## trigonal AgMgCl3 (P-31m), +2.4% biaxial strain in the (11-20) plane, other dimensions held
HSEsol results
calculated bandgap: 4.42 eV

## rhombohedral ordered Ba0.5Ca0.5Te (R3m), on the lattice of BaSrTe2
DD-RSH-CAM results
calculated bandgap: 2.89 eV

## trigonal ordered In0.25Al0.75N (P3m1), +3% uniaxial strain along [0001]
HSE06 results
calculated bandgap: 2.25 eV

## tetragonal PtRhV2 (P4/mmm)
r2SCAN results
calculated bandgap: 0.00 eV

## trigonal ordered Sn0.25Si0.75 (P3m1), -1% uniaxial strain along [0001]
r2SCANh results
calculated bandgap: 0.60 eV

## Sc2InAlN4 (P2/m), +3.6% uniaxial strain along [100]
DD-RSH-CAM results
calculated bandgap: 2.78 eV

## rhombohedral SnLa2BaO6 (R3), on the lattice of SrLa2SnO6
HSEsol+SOC results
calculated bandgap: 5.03 eV

## α-GeSe
r2SCAN-L results
calculated bandgap: 1.03 eV
experiment: band gap 1.2 eV (optical)

## tetragonal Al6AgSr (P4/mmm)
HISS+SOC results
calculated bandgap: 0.00 eV

## rhombohedral ZnHg4S2Te3 (R3m), on the lattice of Cd4ZnS2Te3
HSE06 results
calculated bandgap: 0.00 eV

## monoclinic Mg3BeTe4 (Cm)
HSE06 results
calculated bandgap: 3.13 eV

## KBa2BiO (P4/mmm), on the lattice of KBa2SbO
PBEsol0 results
calculated bandgap: 1.32 eV

## monoclinic ordered Zn0.5Cd0.5Sb2 (Pc)
GAM results
calculated bandgap: 0.44 eV

## orthorhombic Al2InN3 (Imm2)
PBEsol results
calculated bandgap: 1.73 eV

## trigonal Ga3P2As (P3m1), -1.5% biaxial strain in the (0001) plane
r2SCAN results
calculated bandgap: 1.54 eV

## thortveitite (Sc2Si2O7) (C2/m), -1.5% biaxial strain in the (100) plane
DD-RSH-CAM results
calculated bandgap: 8.85 eV

## calcite-type GaBO3 (R-3c), -1.6% uniaxial strain along [0001]
HSE06@PBE results
calculated bandgap: 6.14 eV

## tetragonal Ga2CuLaAg (I-4m2)
PBEsol results
calculated bandgap: 0.00 eV

## tetragonal Rh2TaMg (P4/mmm), on the lattice of MgWRh2
PBEsol+DMFT results
calculated bandgap: 0.00 eV

## hexagonal Cu3Rh2Ba (P6/mmm)
HSE06 results
calculated bandgap: 0.00 eV

## trigonal InCdTlBr6 (P312)
DD-r2SCANH results
calculated bandgap: 4.66 eV

## monoclinic ZrTe2S6 (C2/m), -1% biaxial strain in the (001) plane
TASK results
calculated bandgap: 1.49 eV

## orthorhombic Zn3Ru (Pmmm)
HSE06 results
calculated bandgap: 0.00 eV

## beta-CdP2 (P43212)
r2SCAN results
calculated bandgap: 1.65 eV
experiment: band gap 2.02 eV (single crystal, 293 K)

## orthorhombic Ir4CaSrGe4 (Cmmm), +1.5% biaxial strain in the (001) plane
PBEsol+SOC results
calculated bandgap: 0.00 eV

## monoclinic Ge4S2SeTe (Cm), at 1.5 GPa
PBEsol results
remark: doubtful: the gap is so narrow that the bands may be crossed or inverted
calculated bandgap: 0.10 eV

## rhombohedral CrGeSTe (R-3m)
PBEsol+DMFT results
calculated bandgap: 0.00 eV

## w-BN, +1.5% shear strain between [11-20] and [1-100]
HLE17 results
calculated bandgap: 6.63 eV
experiment: unstrained BN (hexagonal, P63/mmc): band gap 6.4 eV (approximate)

## triclinic V2O5 (P-1)
HSE06 results
remark: doubtful: it relaxed to a cell whose proportions differ from the given one's by over 8%
calculated bandgap: 3.65 eV
experiment: V2O5 (Pmmn): band gap 2.2 eV

## 2H-ScCuO2 (P63/mmc), -3% uniaxial strain along [1-100]
HSE12 results
calculated bandgap: 4.01 eV
experiment: unstrained ScCuO2 (phase not stated): optical gap 3.3 eV

## hexagonal CsBC (P63/mmc)
HSE06 results
calculated bandgap: 0.39 eV

## monoclinic Y2SiGeO7 (P21/m)
DD-RSH-CAM results
calculated bandgap: 8.24 eV